Formula  Symmetry  Case  Method  Result  experimental value
rubidium trichlorostannate (RbSnCl$_{3}$)  P2$_{1}$/m  (100) face, film 22.0 angstroms in thickness  DFT-HSE06  calculated lowest direct band-gap energy E$_{dir}$ 4.108 eV  -
As$_{2}$Ga$_{5}$PSb$_{2}$  Cm  (010) face, film 6.1 angstroms in thickness  DFT-HSE06  calculated lowest direct band-gap energy E$_{dir}$ 0.959 eV  -
Mo$_{2}$SSe$_{2}$Te  C2/m  2D sheet, layer count 2  HSEsol  calculated lowest direct band-gap energy E$_{dir}$ 1.785 eV  -
Ag2GeS2Te  Imm2  (100) surface, 8.3 Å film  DFT-HSE06  calculated lowest direct band-gap energy E$_{dir}$ 2.024 eV  -
KCaAs  P4/nmm  (100) surface, 5.1 Å film  DFT-PBEsol  calculated lowest direct band-gap energy E$_{dir}$ 0.814 eV  -
Cd2HgO3  R-3m  (11-20) surface, 3.4 Å film  DFT-HSE06  calculated lowest direct band-gap energy E$_{dir}$ 2.557 eV  -
CaP$_{2}$SrZn  Cmc2$_{1}$  (100) face, film 8.2 angstroms in thickness  HSE03  calculated lowest direct band-gap energy E$_{dir}$ 1.214 eV  -
Bi2OS2  C2/m  sheet, 1 layer  HISS+SOC  calculated lowest direct band-gap energy E$_{dir}$ 2.553 eV; orientationally averaged effective hole mass (harmonic average) 1.930 m₀  bulk Bi2OS2 (tetragonal layered, CeOBiS2 type, P4/nmm): band gap 0.99 eV (powder, diffuse reflectance)